DFT results

We ran PBEsol on tetragonal Al2 Ni1 Rh1 (P4/mmm) and found that its volumetric mass density is 7.174 g/cm^3, its mean distance to the closest neighbouring atom is 2.513 Å, its unit-cell edge length a is 2.931 Å, its unit-cell edge length c is 5.808 Å and its average Rh-site bond length (8 nearest neighbors) is 2.567 Å.

We ran PBEsol on α-Zr2N2S (under biaxial strain of +1% in the (0001) plane) and found that its lattice strain perpendicular to the (0001) planes is -0.780 %.

We ran PBEsol on Sc2AlN3 (I4/mmm) (+4.5% uniaxial strain along [001], other dimensions held) and found that its m_e* is 0.19 m0.

When orthorhombic C4 Mo1 Ru1 W2 (Pmm2) is calculated with PBEsol, the bulk modulus B_0 is 389 GPa.

We ran rev-vdW-DF2 on tetragonal K1 Mg1 P1 (P4/nmm) and found that its calculated bandgap is 1.65 eV.

When TaNbC2 (P-4m2) is calculated with PET-OMAD-S (machine-learned potential), the c44 is 77.81 GPa, the Poisson's ratio (Voigt–Reuss–Hill average) is 0.368, the polycrystalline longitudinal sound velocity is 5.837 km s⁻¹, the speed of sound (shear waves, polycrystal) is 2.670 km s⁻¹ and the Θ_D (elastic) is 373.4 K.

We ran PBE on CrB-type CaSi (Cmcm) (at 8 GPa) and found that its calculated bandgap is 0.00 eV.

We ran PET-OMAD-S (machine-learned potential) on Rb2BrCl (P4/mmm) and found that its atomic volume is 37.7 Å³/atom.

We ran PBEsol on tetragonal ordered In0.5Al0.5P (P-4m2) and found that its c33 is 107.5 GPa, its c44 is 49.83 GPa, its Poisson's ratio (Voigt–Reuss–Hill average) is 0.287, its Vickers hardness (empirical model) is 5.755 GPa, its polycrystalline longitudinal sound velocity is 5.848 km s⁻¹ and its speed of sound (shear waves, polycrystal) is 3.199 km s⁻¹.

We ran PBEsol on antifluorite Na2S (Fm-3m) and found that its minimum optical phonon frequency ω_min at the Γ point (imaginary modes negative) is 189.7 cm-1, its average κ_L at room temperature is 5.797 W m-1 K-1 and its isotopically pure lattice thermal conductivity κ_pure at room temperature, averaged over x, y and z is 5.813 W m-1 K-1.

We ran PBEsol on rhombohedral barium silicide (BaSi2) (R-3m) and found that its basal-plane ρ_e-ph at room temperature is 79.65 micro-ohm cm, its c-axis electron-phonon resistivity at room temperature is 88.05 micro-ohm cm, its electron-phonon coupling constant λ is 0.592 and its mean free path of electrons at room temperature is 3.724 nm.

When antifluorite disodium selenide (under biaxial strain of +0.5% in the (111) plane) is calculated with PBE+D3(BJ), the atomic volume is 25.2 Å³/atom. When unstrained Na2Se (Fm-3m) is measured, the volume is 26.31 Å³/atom (diffraction).